Computed values

When the (110) surface of zinc-blende SnC (F-43m) (3.6 Å film, hydrogen-capped) is calculated with DFT-PBEsol, the ionization potential is 4.99 eV.
When a sheet of MnPtSe4 is calculated with DFT (LDA), the ionization potential is 5.59 eV.
We ran PBE+D3(BJ) on the (112̄0) surface plane of ZnInAlO₄ (R3m, #160) (8.2 Å thick film) and found that its ionization potential is 6.05 eV.
When the (112̄0) surface plane of Mg₂ZnS₃ (P3̄m1, #164) (5.4 Å thick film) is calculated with DFT-PBEsol, the ionization potential is 4.60 eV.
When a (010) film of HfZrO4 (about 10 Å thick (on the ordered crystal's own axes), with S for the outermost O) is calculated with HSE06@PBE, the ionization potential is 7.66 eV.
When a sheet of BeSiCS is calculated with r2SCAN+D3(BJ) (remark: doubtful), the ionization potential is 5.01 eV.
When the (110) surface plane of CoSbO₄ (Imma, #74) (4.2 Å thick film) is calculated with DFT-PBEsol, the ionization potential is 5.71 eV.
We ran DFT-r2SCAN on the (112̄0) surface plane of O3-type NaCrS₂ (5.3 Å thick film) and found that its ionization potential is 4.10 eV.
When a sheet of CdCl2 (R-3m) (2 layers) is calculated with PBEsol+D3(BJ), the ionization potential is 7.93 eV.
When the (10-10) surface of wurtzite GaP (P63mc) (10.1 Å film) is calculated with DFT-PBE, the ionization potential is 5.25 eV. In experiments on GaP (F-43m), the ionisation energy is 6.01 eV.
When a two-dimensional crystal of BiI₃ is calculated with DFT-PBEsol, the ionization potential is 6.49 eV.
When the (11-20) surface of NaSbSeTe (R3m) (4.2 Å film) is calculated with PBE+D3(BJ), the ionization potential is 4.48 eV.
We ran DFT (LDA) on the (0001) surface of hexagonal LaCl3 (P63/m) (10.8 Å film) and found that its ionization potential is 6.98 eV.
When the (110) surface plane of Ba₂Te₃ (I4₁md, #109) (7.0 Å thick film) is calculated with DFT-PBE, the ionization potential is 4.16 eV.
We ran DFT-PBEsol on the (101̄0) surface plane of Hf₃As₂S₃ (P6̄2m, #189) (6.2 Å thick film) and found that its ionization potential is 3.67 eV.
We ran PBE+D3(BJ) on a sheet of Sb2STe2 (R3m) (1 layer) (remark: doubtful) and found that its ionization potential is 4.80 eV.
We ran DFT-PBE on the (112̄0) surface plane of wurtzite CdTe (P6₃mc, #186) (11.7 Å thick film) and found that its ionization potential is 5.37 eV. In experiments on CdTe (phase not stated), the ionisation energy is 5.78 eV (photothreshold).
When the (0001) surface of α-quartz SiO2 (P3121) (9.1 Å film) is calculated with DFT-PBEsol, the ionization potential is 8.36 eV. As measured, SiO2 (amorphous) has an ionisation energy of 9.4 eV.
When the (010) surface plane of monoclinic NaOH (15.2 Å thick film) is calculated with DFT-r2SCAN, the ionization potential is 4.20 eV.
We ran r2SCAN+D4 on the (110) surface plane of Mg₃ZnO₄ (P4/mmm, #123) (6.3 Å thick film) and found that its ionization potential is 4.89 eV.
We ran DFT-r2SCAN on the (11-20) surface of MgZn4S4Se (R3m) (3.9 Å film) and found that its ionization potential is 6.19 eV.
We ran PBE0@PBE on the (112̄0) surface plane of LaYO₃ (P3m1, #156) (5.7 Å thick film) and found that its ionization potential is 5.41 eV.
We ran vdW-DF-cx on a two-dimensional crystal of SnGeS₂Se₂ (Pm, #6) (1L) (remark: doubtful) and found that its ionization potential is 5.86 eV.
We ran rev-vdW-DF2 on a sheet of alpha-GeSe (Pnma) (3 layers) and found that its ionization potential is 4.71 eV. Experimentally, GeSe (orthorhombic layered, Pnma) has an ionisation energy of 5.48 eV (XPS).